rock-salt CaS (Fm-3m) was studied in PBEsol on HSE06 bands+SOC, where its isotropically averaged electron mobility μe at room temperature equals 80.84 cm² V⁻¹ s⁻¹, its electron mobility along the stress direction at room temperature equals 80.84 cm² V⁻¹ s⁻¹ and its mean transverse electron mobility (⊥ to the loading axis, 300 K) equals 80.84 cm² V⁻¹ s⁻¹.

Al5Nb3 (P4/mmm, #123) was studied in GGA-PBEsol, where its elastic stiffness coefficient c33 equals 198.6 GPa, its elastic stiffness coefficient c44 equals 100.6 GPa and its Poisson's ratio from the Hill-averaged bulk and shear moduli equals 0.310.

N2VW (P-6m2, #187) was studied in r2SCAN meta-GGA, where its lowest optical phonon frequency at Γ (imaginary shown as negative) equals 212.2 cm-1, its basal-plane ρe-ph at room temperature equals 17.93 micro-ohm cm, its e-ph resistivity at room temperature (I ∥ c) equals 14.27 micro-ohm cm, its electron-phonon coupling parameter equals 0.530 and its electronic mean free path at room temperature equals 5.423 nm.

As measured, Ir2Si2Y (I4/mmm) has a = 4.048 Å (ThCr2Si2-type (low-temperature polymorph), 300 K, powder XRD). Ir2Si2Y (I4/mmm, #139) was studied in GGA-PBEsol, where its ρ_calc equals 10.89 g/cm3, its average nearest-neighbor distance ⟨dNN⟩ equals 2.530 Å, its a-axis length equals 4.037 Å, its unit-cell parameter c equals 9.909 Å and its average Ir-site bond length (4 nearest neighbors) equals 2.388 Å.

NiAs-type nickel monosulfide was studied in GGA-PBEsol, where its ρλ figure of merit for c-axis transport equals 6.849 10⁻¹⁶ Ω m².

BaCdO2 (P4/mmm, #123) was studied in GGA-PBEsol, where its GH equals 39.59 GPa, its Hill-averaged Young's modulus equals 104.0 GPa, its maximum zone-centre phonon frequency ω_max of the modelled cell equals 383.4 cm-1, its Poisson's ratio from the Hill-averaged bulk and shear moduli equals 0.314, its longitudinal acoustic velocity (polycrystalline average) equals 4.617 km s⁻¹ and its transverse elastic wave velocity in the polycrystal equals 2.405 km s⁻¹.

Mg3Se4Zn (Cm, #8) was studied in PET-OMAD-S (machine-learned potential), where its K0 equals 49 GPa.

When ZrC (B1 (NaCl), Fm-3m) at ambient pressure is measured, a = 4.703 Å (298 K). When ZrC (cubic, NaCl-type, Fm-3m) at ambient pressure is measured, the density is 6.51 g/cm³ (X-ray density). rock-salt zirconium monocarbide (P = 6 GPa) was studied in GGA-PBEsol, where its a-axis length equals 4.632 Å, its ρ_calc equals 6.901 g/cm3, its average nearest-neighbor distance ⟨dNN⟩ equals 2.316 Å, its smallest first-neighbour distance of carbon equals 2.316 Å, its longest C–X distance (X = first-shell neighbor) equals 2.316 Å and its (V − V0)/V0 equals -2.385 %.

Within GGA-PBEsol, cubic lanthanum dihydride (biaxially strained by -0.5% in the (001) plane) (remark: without LO-TO splitting) is found to have a top zone-centre optical mode of 968 cm-1.

GaAl2N3 (I-4m2) was studied in r2SCAN meta-GGA (remark: doubtful), where its me* equals 0.27 m0.

rock-salt calcium selenide (Fm-3m, #225) was studied in GGA-PBE, where its average volume per atom equals 26.5 Å3/atom.

Within PET-OMAD-S (machine-learned potential), β-MgPd3 (Pm-3m) (remark: without LO-TO splitting) is found to have a top zone-centre optical mode of 261 cm-1.